Computed values

Q: What does r2SCAN, from the optical spectrum give for In$_{4}$Ag$_{5}$K$_{2}$ in Fmmm, no. 69?
A: The plasma energy of the free electrons is 4.06 eV.

Task: estimate the HSE result for Ba2OTe in P4/nmm.
Answer: least vertical distance from the electrons' band to the next, near its edge, in HSE06, up to 5 eV 0.80 eV and greater of the two carriers' density-of-states masses in HSE06 1.414 mₑ

Task: estimate the Boltzmann equation in r2SCAN result for RhSb$_{2}$ in P2$_{1}$/c, no. 14.
Answer: share of the lattice thermal conductivity that is tunnelling between modes at 300 K by the Boltzmann equation in r2SCAN 0.65 %, ratio of the best direction's lattice thermal conductivity to the worst's at 300 K by the Boltzmann equation in r2SCAN 1.44, lattice thermal conductivity in its worst direction at 300 K by the Boltzmann equation in r2SCAN 12.38 W/(m K), mean width of the phonons, as a share of their frequency, at 300 K by the Boltzmann equation in r2SCAN 0.32 % and mean lattice thermal conductivity in r2SCAN at 300 K 16.0 W/(m K)

Q: What does GGA-PBEsol give for In$_{3}$ZnTi$_{4}$ in P4/mmm, no. 123?
A: The shear modulus is 54 GPa and the Young's modulus is 139 GPa.

Task: estimate the r²SCAN result for the (210) surface of TiW3P4 in Pm.
Answer: surface energy 1.80 J/m2

Q: What does r²SCAN give for calcite-type AlBO$_{3}$ in R$\bar{3}$c, no. 167?
A: The highest zone-centre line's slope with pressure is 3.76 cm⁻¹ per GPa, the highest zone-centre line's Grüneisen parameter is 0.66, the highest Raman-active line's slope with pressure is 3.76 cm⁻¹ per GPa, the least Grüneisen parameter of a zone-centre line above 50 cm⁻¹ is -0.08, the bulk modulus under hydrostatic pressure is 221 GPa and the highest vibration at Γ, without the longitudinal shift is 1266 cm⁻¹.

Task: estimate the r2SCANh result for wolframite-type ScNbO4 in P2/c.
Answer: computed least direct gap 4.97 eV, computed band gap with spin-orbit coupling 4.92 eV, density 4.84 g/cm³ and energy above competing phases -58 meV/atom
In the lab, it shows a band gap of 4.8 eV (monoclinic wolframite-type, powder, UV-vis diffuse reflectance) and an optical gap of 4.8 eV (from a fit with excitons, not a Tauc plot, at room temperature, by diffuse reflectance, on a powder).

Q: What does Boltzmann equation in r2SCAN+rVV10 give for Ca2CdSb2 in Pnma?
A: The share of the lattice thermal conductivity that is tunnelling between modes at 300 K by the Boltzmann equation in r2SCAN is 22.00 %, the ratio of the best direction's lattice thermal conductivity to the worst's at 300 K by the Boltzmann equation in r2SCAN is 1.69, the lattice thermal conductivity in its worst direction at 300 K by the Boltzmann equation in r2SCAN is 0.57 W/(m K), the mean width of the phonons, as a share of their frequency, at 300 K by the Boltzmann equation in r2SCAN is 6.00 % and the mean lattice thermal conductivity at 300 K by the Boltzmann equation in r2SCAN is 0.73 W/(m K).

Q: What does r²SCAN give for Sc$_{2}$CaO$_{4}$ in Pmmn, no. 59?
A: The density is 3.42 g/cm³, the energy above competing phases is 70 meV/atom and the cohesive energy is 6.69 eV/atom.
Experiment gives Sc2CaO4 (Pnma) a density of 3.89 g/cm³.

Task: estimate the HSE result for BiSrBaSbO$_{6}$ in R3, no. 146.
Answer: computed least direct gap 3.96 eV

Q: What does Boltzmann equation in r2SCAN+U give for CoBaO$_{2}$ in P3$_{1}$21, no. 152?
A: The share of the lattice thermal conductivity that is tunnelling between modes at 300 K by the Boltzmann equation in r2SCAN+U is 10.88 % and the mean width of the phonons, as a share of their frequency, at 300 K by the Boltzmann equation in r2SCAN+U is 3.20 %.

Task: estimate the r²SCAN result for a (0001)-oriented surface of RuSm$_{6}$O$_{12}$ in R$\bar{3}$, no. 148.
Answer: surface energy 0.81 J/m2

Q: What does HSEsol give for Sr2Sb2O7 in Imma?
A: The computed least direct gap is 3.88 eV, the density is 6.04 g/cm³ and the energy above competing phases is -53 meV/atom.

Task: estimate the an optimally tuned hybrid (PBE-based, with a spin-orbit correction) result for Ba4ZrO6 in R-3c.
Answer: computed excess of the least direct gap over the band gap, by the optimally tuned hybrid 0.00 eV

Q: What does r2SCAN+rVV10 give for ZrLa$_{3}$Sb$_{5}$ in P6$_{3}$/mcm, no. 193?
A: The computed band gap is 0.00 eV.

Task: estimate the r2SCAN+U result for VNiO$_{4}$ in C2/m, no. 12.
Answer: free path beyond which half of the heat is carried at 300 K by the Boltzmann equation in r2SCAN+U 50.4 nm and share of the heat-carrying phonons' scattering that is by four-phonon collisions at 300 K by the Boltzmann equation in r2SCAN+U 8.0 %

Q: What does r2SCAN+rVV10, with independent particles give for SbTe in Fm$\bar{3}$m, no. 225 (gap: HSE06, wavelength: 193, period: 100, width: 30, height: 225)?
A: The film's refractive index n at 193 nm is 2.10 and the film's extinction coefficient k at 193 nm is 1.25.

Q: What does r²SCAN give for Mg$_{2}$Ag$_{2}$F$_{7}$ in Fd$\bar{3}$m, no. 227?
A: The density is 4.88 g/cm³, the energy above competing phases is 15 meV/atom, the cohesive energy is 4.05 eV/atom and the states at Fermi level is 0.22 per eV per atom.

Q: What does r²SCAN give for a (1 0 1)-oriented surface of CdPtSr in Pnma, no. 62?
A: The surface energy is 0.77 J/m2.

Q: What does Meep, on r2SCAN give for Mg$_{2}$TiO$_{5}$B in Pbam, no. 55 (gap: own, wavelength: 193, period: 100, width: 30, height: 150)?
A: The wire-grid extinction ratio at 193 nm is 10.4 dB and the wire-grid transmittance at 193 nm is 54 %.

Task: estimate the r²SCAN result for the (211) surface of VMo4Si3 in I4/mcm.
Answer: surface energy 2.54 J/m2

Task: estimate the r²SCAN result for a (1 7 0)-oriented surface of Al$_{2}$CoHf in Cmcm, no. 63 (no spin).
Answer: work function 3.79 eV

Task: estimate the r2SCAN, from the optical spectrum result for NiTa$_{2}$As in P2$_{1}$/m, no. 11.
Answer: plasma energy of the free electrons 3.47 eV

Q: What does r²SCAN give for Pd$_{5}$Se in C2/m, no. 12?
A: The bulk modulus is 157 GPa.